* monoclinic NaAuBaTeSe (space group P2): PET-OMat-S (machine-learned potential) isotropic aggregate V_S 1.222 km/s, θ_D from elastic constants 126.2 K
* rhombohedral PrYO₂ (space group R3̄m): MACE-MPA-0 (machine-learned potential) formation energy per atom -2.9 eV atom⁻¹
* hexagonal Ti₄InAlC₂ (space group P6̄m2): r²SCAN phonon-limited basal-plane resistivity at room temperature 8.640 μΩ cm, e-ph resistivity at room temperature (I ∥ c) 46.61 μΩ cm, electron-phonon mass enhancement parameter λ 0.146, electron MFP at room temperature 16.82 nm
* tetragonal Mg₂ScGe (space group P4/mmm): MS0 formation energy per atom -0.4 eV atom⁻¹
* cubic NaAuTe (space group F4̄3m): optB88-vdW (remark: without LO-TO splitting) highest phonon wavenumber at q = 0 (without LO–TO splitting) 172 cm⁻¹
* tetragonal Fr₂RbBiH₅F (space group I4mm): HSE06 formation energy per atom -0.4 eV atom⁻¹
* rhombohedral LuAlB₂O₆ (space group R3̄): OFR2 formation energy per atom -2.9 eV atom⁻¹
* α-PbO2-type SnO2 (space group Pbcn), +1.6% biaxial strain in the (001) plane: TASK theoretical band gap 2.8 eV; vs measured: SnO2 (Pbcn): band gap = 3.74 eV (film, optical transmission)
* SrCaNCl (space group P63mc): PBEsol theoretical min. direct gap 2.134 eV
* LaYCu2 (space group Fm-3m): PBEsol formation energy per atom -0.1 eV atom⁻¹
* rhombohedral Sb₂S₂Se (space group R3̄m), under 2 GPa pressure: LDA cell volume per atom 23 Å³ per atom
* Hg4Zn2S3Se3 (space group P3m1): revPBE0 theoretical band gap 1.1 eV
* BeCu2Br4 (space group I-42m): BEEF-vdW average electron effective mass 0.29 m0
* cubic Gd₃ScO (space group Pm3̄m): PBEsol (remark: not the ground state) cell volume per atom 22 Å³ per atom
* triclinic Li₂CaMgBr₅Cl (space group P1): r²SCAN crystallographic density D_x 3.359 g cm⁻³, avg. NN distance r_NN 2.621 angstrom, lattice constant a 6.821 angstrom, b 6.822 angstrom, cell parameter along the c axis 7.371 angstrom, mean interatomic distance between chlorine and its 4 nearest neighbouring atoms 2.657 angstrom
* trigonal Ca₂Au₃ (space group P3̄m1), at the lattice parameters of Ca₂Cu₃: r²SCAN ρ_0 × λ (∥ c) 25.08 10⁻¹⁶ Ω m²
* cubic CaLaAuIn (space group F4̄3m): PBEsol (remark: without LO-TO splitting) highest phonon wavenumber at q = 0 (without LO–TO splitting) 167 cm⁻¹
* Ca2SeTe (space group R-3m): r²SCAN lattice constant a 4.355 angstrom, cell parameter along the c axis 21.42 angstrom, crystallographic density D_x 4.060 g cm⁻³, avg. NN distance r_NN 3.051 angstrom, minimum distance from Ca to any other atom 3.018 angstrom
* Zr4CN3 (space group P-3m1): HSE06 density of states within about 0.2 eV of the Fermi energy 0.221 states/eV per atom
* monoclinic La₂YCu₃O₆ (space group C2/m): PBEsol compression modulus 116 GPa
* orthorhombic Sr₃PbS₄ (space group Pmmm), at the lattice parameters of Sr₃PbSe₄: r²SCAN (remark: without LO-TO splitting) highest phonon wavenumber at q = 0 (without LO–TO splitting) 213 cm⁻¹
* monoclinic YAgSn₂S₄ (space group P2/m), under uniaxial strain of -1% in the [001] direction: HSE06 theoretical band gap 1.1 eV
* hexagonal LiTiNO (space group P6̄m2): WC (remark: doubtful) average electron effective mass 0.72 m0
* rock-salt AlAs (space group Fm3̄m): PBEsol density of states within about 0.4 eV of the Fermi energy 0.377 states/eV per atom
* ThCr2Si2-type SrCo₂Si₂ (space group I4/mmm), +0.5% isotropic strain within the (001) plane: r²SCAN strain perpendicular to the (001) plane -0.691 %
* NbAgCoNi3 (space group R3m): PBEsol formation energy per atom -0.1 eV atom⁻¹
* monoclinic SrGdO₄ (space group Cm): r²SCAN compression modulus 74 GPa
* RuPdO4 (space group Cmmm): HSE06 cell volume per atom 10 Å³ per atom
* orthorhombic Rb₄Li₂BiSb (space group Amm2), under uniaxial strain of -3% in the [001] direction: GW (G₀W₀@r2SCAN) theoretical min. direct gap 1.551 eV
* rhombohedral ordered MgS₀.₈Se₀.₂ (space group R3m): mTASK average electron effective mass 0.43 m0
* orthorhombic SrYPt₂ (space group Amm2): PET-MAD-S 1.6 (machine-learned potential) lowest zone-centre optic mode frequency (negative when imaginary) 70.28 cm⁻¹
* Pt3Mg (space group Pm-3m): HSE06 cell volume per atom 15 Å³ per atom; vs measured: Pt3Mg (P4/mmm): volume = 14.00 Å³/atom (diffraction)